According to PET-MAD (a learned potential that was trained on r2SCAN), at its own relaxed structure and not DFT's, rocksalt RbF (space group No. 225) has a V/N of 22 Å^3/atom. Experimentally, RbF (Fm-3m) has a volume of 22.43 Å³/atom (diffraction). According to r2SCAN+rVV10, tetragonal KN<sub>3</sub> has a V/N of 16 Å^3/atom. As measured, it has a volume of 16.62 Å³/atom (diffraction). According to r2SCAN+rVV10, Ba3NiTa2O9 (space group P-3m1) has a V/N of 13 Å^3/atom. When it is measured, the volume is 13.53 Å³/atom (diffraction). According to HSE06+D3, PrNi (space group Cmcm) has a V/N of 21 Å^3/atom. As measured, PrNi (Cmcm) has a volume of 22.06 Å³/atom (diffraction).